DFT results

* V5Ga intermetallic (space group Cmmm): HSE06 bulk modulus 190 GPa
* AgSc4AlSe8 (space group P-42m): SevenNet-l3i5 (machine-learned potential) volume 30.7 Å³ per atom
* palladium nickel germanide (PdNiGe) (space group P4/nmm), +1% [001] uniaxial strain, lateral dimensions fixed: rMS-RPBEl density of states within about 0.2 eV of the Fermi level 0.176 states/eV per atom, energy relative to the unstrained cell 1.363 meV/atom, uniaxial stress, positive in tension 2.828 GPa
* monoclinic copper germanium sulfide, -1.5% equibiaxial strain in (001): HISS calculated band gap 2.02 eV; vs experiment: unstrained Cu2GeS3 (Cc): band gap = 1.59 eV (exciton photoluminescence)
* cadmium mercury sulfide (CdHg3S4) (space group P-43m): TM (remark: doubtful: the gap is so narrow that the bands may be crossed or inverted) calculated band gap 0.02 eV
* calcium zinc ruthenium silicide (CaZnRuSi2) (space group I-4m2): r2SCAN density 5.186 g/cm³, mean distance to the nearest neighbour 2.567 Å, lattice constant a 4.037 Å, lattice constant c 10.32 Å, mean distance from the Zn site to its 4 nearest neighbours 2.433 Å
* SnSiO4 (space group I-4), under biaxial strain of +4.5% in the (001) plane, other dimensions fixed: GAM calculated band gap 3.07 eV
* Al2PSb (space group Cm): r2SCAN volume 24.6 Å³ per atom
* Cd3ZnSTe3 (space group R3m), -3% equibiaxial strain in (11-20): HSE06 lattice constant a 4.375 Å, lattice constant c 42.41 Å, density 5.634 g/cm³, mean distance to the nearest neighbour 2.629 Å, shortest distance from S to its first shell of neighbours 2.512 Å, longest distance from S to its first shell of neighbours 2.648 Å
* Ti5Ga (space group Cmmm), +3% uniaxial strain along [001]: PBEsol (remark: without LO-TO splitting) highest zone-center phonon 256 cm⁻¹
* strontium iron niobium oxide (Sr3FeNb2O9) (space group P-3m1): r2SCAN bulk modulus 166 GPa
* HfS2BrCl (space group P1): HLE17 (remark: doubtful) electron effective mass 3.38 electron masses
* BaCaBi2O4I2 (space group Amm2): HSEsol calculated smallest direct gap 4.086 eV
* Li2Mg2TlGaO6 (space group C2), -0.75% biaxial strain in the (001) plane: HSE06 calculated smallest direct gap 3.612 eV
* Mg2SnGeS6 (space group R3): r2SCAN (remark: doubtful) electron effective mass 0.66 electron masses
* Ba2AsI (space group R3m): MACE-MPA-0 (machine-learned potential) (remark: without LO-TO splitting) highest zone-center phonon 126 cm⁻¹